ordered TaAs0.5P0.5 in #26, at the lattice parameters of Mo2AsP by DFT-HSE06 -> theoretical band gap 0.0 eV
BiGaO3 in Cm, -1% biaxial strain in the (001) plane by AM05 -> theoretical band gap 2.1 eV
SrMg2Au in Cmcm by DFT-r2SCAN -> theoretical band gap 0.0 eV
WMo2SSe5 in Cm by DD-r2SCANH -> theoretical band gap 1.4 eV
CdSr2O3 in #139 by DFT-HSE06 -> theoretical band gap 2.8 eV
BiLuBa2O6 in #225 by DFT-HSE06 -> theoretical band gap 3.6 eV
LuScCu2O2Te2 in P4mm by B1WC -> theoretical band gap 1.4 eV
Sr3PCl3 in #221 by DFT-HSE06 -> theoretical band gap 2.5 eV
AuPtPd2 in #123 by r2SCAN+rVV10 -> theoretical band gap 0.0 eV
AlB2N3 in #36, +3% biaxial strain in (001), no Poisson relaxation by TASK -> theoretical band gap 5.6 eV
Cd2Ba in #227 by DFT-HSE06 -> theoretical band gap 0.0 eV
L1₁-ordered CuPt, (11-20) plane strained biaxially by +3% by DFT-r2SCAN -> theoretical band gap 0.0 eV
NiRh4 in #87 by DFT-r2SCAN -> theoretical band gap 0.0 eV
PdKRbH2 in #107 by MGGAC -> theoretical band gap 1.2 eV
BiBaK in #216, at the lattice parameters of KBaSb by WC -> theoretical band gap 0.8 eV
W6IrNi in Pm-3 by DFT (LDA) -> theoretical band gap 0.0 eV
Zr2As in #139 by DFT-r2SCAN -> theoretical band gap 0.0 eV
Bi2SnSr2 in #36 by r2SCAN+SOC -> theoretical band gap 0.0 eV
alpha-PbO2-type GeO2, [001], [010] shear strain component = +1.8% by TM -> theoretical band gap 2.1 eV [lab value: unstrained GeO2 (rutile, P42/mnm): optical gap 5.35 eV (direct-allowed transition)]
AlB2-type CaSi2 by mBEEF -> theoretical band gap 0.0 eV [lab value: CaSi2 (6-layer polytype, R-3m): band gap 0 eV (metallic, no gap)]
HfRuIrSi2 in I-4m2 by DFT (LDA) -> theoretical band gap 0.0 eV
PtRu4Ti in #216, at the lattice parameters of TiCo4Pt by DFT-HSE06 -> theoretical band gap 0.0 eV
AlSc6N7 in #71, (001) plane strained biaxially by +0.8% by DFT-PBEsol (remark: doubtful: the gap is so narrow that the bands may be crossed or inverted) -> theoretical band gap 0.1 eV
PtZrSTeSe2 in #8 by HSE06+D3(BJ) (remark: doubtful) -> theoretical band gap 0.2 eV